{"formula": "pyrochlore Lu2Ti2O7", "case": "-3% biaxial strain in the (001) plane", "xc": "HSE06 hybrid DFT", "calculated direct gap E_g,dir [eV]": 3.887}
{"formula": "2H-AlN", "xc": "DFT-LDA", "calculated direct gap E_g,dir [eV]": 4.354, "observed": "band gap = 6.02 eV"}
{"formula": "KBaTiNbO6", "sg": "F-43m", "xc": "HSE06 hybrid DFT", "calculated direct gap E_g,dir [eV]": 2.986}
{"formula": "cubic ZrO2", "case": "at 2 GPa", "xc": "HSE06@PBE", "calculated direct gap E_g,dir [eV]": 5.628, "observed": "ZrO2 (monoclinic, P21/c) at ambient pressure: smallest direct gap = 5.3 eV (electron energy loss spectroscopy)"}
{"formula": "WS2", "case": "freestanding sheet, +3.2% uniaxial strain in its plane, at right angles to a shortest lattice vector", "xc": "GLLB-SC", "calculated direct gap E_g,dir [eV]": 2.158}
{"formula": "galena (PbS)", "sg": "Fm-3m", "case": "+0.8% uniaxial strain along [001]", "xc": "rev-vdW-DF2", "calculated direct gap E_g,dir [eV]": 0.420, "observed": "unstrained PbS (rocksalt, Fm-3m): smallest direct gap = 0.41 eV (300 K)"}
{"formula": "ordered Si0.5Ge0.5", "sg": "#6", "case": "-2% uniaxial strain along [001]", "xc": "WC", "remark": "doubtful: the gap is so narrow that the bands may be crossed or inverted", "calculated direct gap E_g,dir [eV]": 0.249}
{"formula": "wurtzite ZnS", "sg": "P63mc", "xc": "PBE0", "calculated direct gap E_g,dir [eV]": 4.141, "observed": "band gap = 3.91 eV (2H, 2 K, gap at Gamma)"}